ordered MoS0.5Se1.5 in P3m1 ((0001) plane strained biaxially by +1.5%, remaining dimensions unchanged) was studied in GW (G0W0@PBE), where its calculated Eg^dir equals 1.503 eV.

Within r²SCAN, B1 MgSe is found to have a calculated Eg^dir of 3.443 eV. Experiment gives MgSe (zincblende, F-43m) a band gap of 4.0 eV.

Within revPBE+D3(BJ), ordered Ga0.25Al0.75N in P3m1 is found to have a calculated Eg^dir of 3.417 eV. In the lab, Ga0.25Al0.75N (alloy, wurtzite, P63mc) shows a band gap of 5.25 eV (film, 300 K, deep-UV photoluminescence).

Within HSE06@PBE, ordered W0.5Mo0.5Se2 in Pmma ((100) plane strained biaxially by +3%, remaining dimensions unchanged) is found to have a calculated Eg^dir of 1.684 eV. Experiment gives unstrained W0.5Mo0.5Se2 (alloy, P63/mmc) a smallest direct gap of 1.56 eV (optical absorption at room temperature).

Within HSE06@PBE, SiO2 in Fd-3m (ε_[111] = +2.4%, uniaxial) is found to have a calculated Eg^dir of 7.032 eV. As measured, unstrained SiO2 (P42/mnm) has an optical gap of 8.75 eV (single crystal, 290 K, optical absorption threshold).

B2 CsCl (-0.75% (001) biaxial strain) was studied in HSE06, where its calculated Eg^dir equals 6.744 eV. Experimentally, unstrained CsCl (CsCl type, Pm-3m) has a band gap of 8.3 eV (mostly low-temperature values).

AgHF2 in R-3m (at 12 GPa) was studied in GW (G0W0@PBE), where its calculated Eg^dir equals 3.789 eV.

Ba2SrZr2SnO9 in P3m1 (+1% (0001) biaxial strain) was studied in PBE0@PBE, where its calculated Eg^dir equals 6.617 eV.

Within PW91, PbCd2Te3 in Imm2 is found to have a calculated Eg^dir of 1.548 eV.

ordered Ba0.5Sr0.5TiO3 in Fm-3m was studied in TASK, where its calculated Eg^dir equals 2.631 eV. When Ba0.5Sr0.5TiO3 (alloy, Pm-3m) is measured, the smallest direct gap is 3.96 eV (film, optical transmittance).

PbWO5 in Pm (in the unit cell of HfWO5) was studied in PBE0, where its calculated Eg^dir equals 3.720 eV.

hexagonal Ge2Sb2Te5 (shear strain of +1.8% between the [11-20] and [0001] directions) was studied in LDA (remark: doubtful: the k-points may have missed a band edge, or a crossing of bands), where its calculated Eg^dir equals 0.280 eV. In experiments on unstrained Ge2Sb2Te5 (hexagonal, P-3m1), the optical gap is 0.5 eV.

BiAlO3 in R3m (-1.5% (0001) biaxial strain) was studied in PBE0@PBE, where its calculated Eg^dir equals 4.689 eV.

NaBiHfTiO6 in F-43m was studied in GGA-PBEsol, where its calculated Eg^dir equals 1.292 eV.

Within r²SCAN+rVV10, Ba3ZrTi2O9 in Pmm2 (shear strain of +2.25% between the [100] and [010] directions) (remark: doubtful: the cell may not be fully relaxed) is found to have a calculated Eg^dir of 2.878 eV.

Within HSE06@PBE, ordered In0.75Ga0.25Te in P3m1 is found to have a calculated Eg^dir of 0.713 eV.

A 2D sheet of SnS2 (uniaxially strained by +0.8% along a shortest lattice vector) was studied in HSE06@PBE, where its calculated Eg^dir equals 2.618 eV.

Al2CTe in R3m (+1.5% shear strain between [1-100] and [0001]) was studied in rev-vdW-DF2 (remark: doubtful: the gap is so narrow that the bands may be crossed or inverted), where its calculated Eg^dir equals 0.670 eV.

Within HSE06, O2-LiCoO2 in P63mc is found to have a calculated Eg^dir of 4.268 eV.

HfSn3O8 in C222 was studied in r²SCAN, where its calculated Eg^dir equals 3.235 eV.

GeSiO4 in P63mc was studied in HSE06@PBE, where its calculated Eg^dir equals 6.301 eV.

scheelite ZrGeO4 ((110) plane strained biaxially by +2.4%, remaining dimensions unchanged) was studied in HSE06@PBE, where its calculated Eg^dir equals 5.823 eV.

ordered Cd0.5Zn0.5Te0.25Se0.75 in Fmm2 was studied in r²SCAN0, where its calculated Eg^dir equals 2.490 eV.

1T-SnSe2 in P-3m1 was studied in PBEsol0, where its calculated Eg^dir equals 2.008 eV. In the lab, it shows a smallest direct gap of 1.62 eV (optical measurement).

Within LDA, BaHfTi2O7 in Imma is found to have a calculated Eg^dir of 2.501 eV.

Within HSE06, Sn3SiO8 in Cmmm is found to have a calculated Eg^dir of 2.659 eV.

Ga2InP2As in Imm2 (under uniaxial strain of -2.4% in the [100] direction, other dimensions fixed) was studied in r²SCAN, where its calculated Eg^dir equals 1.238 eV.

Within GGA-PBEsol, RbAlO2 in Fd-3m ((001) plane strained biaxially by +2.4%, remaining dimensions unchanged) is found to have a calculated Eg^dir of 3.098 eV.

Within GW (G0W0@PBEsol), Ga4TeSe3 in P3m1 (+2.4% uniaxial strain along [11-20]) (remark: doubtful: the step to a band edge, which was taken from another method's bands, may not hold here) is found to have a calculated Eg^dir of 0.926 eV.

Within TASK, ordered Ge0.5Si0.5ZrO4 in Cmm2 is found to have a calculated Eg^dir of 3.793 eV.

Within GGA-PBE, ordered Ge1.5Si1.5N4 in Imm2 ((001) plane strained biaxially by +2%, remaining dimensions unchanged) is found to have a calculated Eg^dir of 1.965 eV.

Within HSE06@PBE, ordered Ge0.5Sn0.25Si0.25O2 in Pm (-0.5% (001) biaxial strain) is found to have a calculated Eg^dir of 3.668 eV.